Formula, Symmetry, Case, expt., Functional, Result
lithium tetrathioantimonate, "P4̄3m, no. 215", -, -, MACE-MPA-0+D3(BJ) (machine-learned potential), isotropic shear modulus μ (Hill approximation) 7.44 GPa; aggregate Young's modulus Y (VRH) 17.79 GPa; elastic constant C11 26.79 GPa; elastic constant C12 1.19 GPa; elastic constant C44 5.09 GPa; Poisson's ratio (Hill) 0.195
Al₃ScN₄, "P3m1, no. 156", at 4 GPa, "Al0.75Sc0.25N (wurtzite, P63mc): static permittivity = 12.5 (film, along c, impedance spectroscopy)", DFT (PBEsol), ε(0) 10.0
Zr₂HfLi, "Pmm2, no. 25", -, -, DFT (LDA), N(E) within ~0.2 eV of EF 1.221 states/eV per atom
AlGa2N3, Cm, -, "AlGa2N3 (alloy, P63mc): band gap = 4.09 eV (film, photoluminescence peak)", HSE06@PBE, calculated bandgap energy 3.75 eV
SnSiO₄, "P2, no. 3", -, -, DFT (PBEsol), atomic volume 14.7 Å³ per atom
magnesium metagermanate, "P4mm, no. 99", -, "MgGeO3 (C2/c): volume = 10.88 Å³/atom (293 K, diffraction)", DFT (LDA), atomic volume 11.0 Å³ per atom
Ge5Si3, R3m, -, -, DFT (PBEsol), lattice constant a 3.939 Å; unit-cell parameter c 38.58 Å; mass per unit volume 4.299 g/cm^3; mean nearest-neighbor separation 2.399 Å
molybdic oxide, -, "nanosheet, under an in-plane biaxial strain of +1.6%", -, revPBE, IP 8.53 eV
Sn₄Cu₃Au, "P2/m, no. 10", -, -, PBEsol+D3(BJ)+SOC, calculated bandgap energy 0.00 eV
SnGe, Pmna, -0.5% biaxial strain in the (001) plane, -, DFT (PBEsol), N(E) within ~0.2 eV of EF 0.105 states/eV per atom; elastic strain energy 0.417 meV per atom; average in-plane stress (tensile positive) -0.424 GPa
GaAlN2, R-3m, -2% biaxial strain in the (0001) plane, -, PBE0@PBE, calculated bandgap energy 4.52 eV
Ge₂PbC₃, "P3m1, no. 156", under uniaxial strain of -1.5% in the [0001] direction, -, DFT (r2SCAN), lattice constant a 3.403 Å; unit-cell parameter c 8.538 Å; mass per unit volume 7.534 g/cm^3; mean nearest-neighbor separation 1.906 Å; shortest Ge nearest-neighbour distance 2.056 Å; largest Ge–ligand distance in the first coordination shell 2.082 Å
Al₂Ga₂PAs₃, "P4̄m2, no. 115", "+1% equibiaxial strain in (001), other strain components zero", -, GW (G0W0 from PBE), calculated bandgap energy 1.76 eV
Cs2Zn3N2O, P6/mmm, -, -, DFT (LDA), ΔHf -0.10 eV/atom
YGdTe₂, "P6̄m2, no. 187", -1.2% isotropic strain within the (112̄0) plane, -, DFT (PBEsol), magnetic moment 2.09 μB/atom
Ga₅PAs₄, "I4̄m2, no. 119", -, -, MACE-MPA-0 (machine-learned potential), bulk modulus B0 69 GPa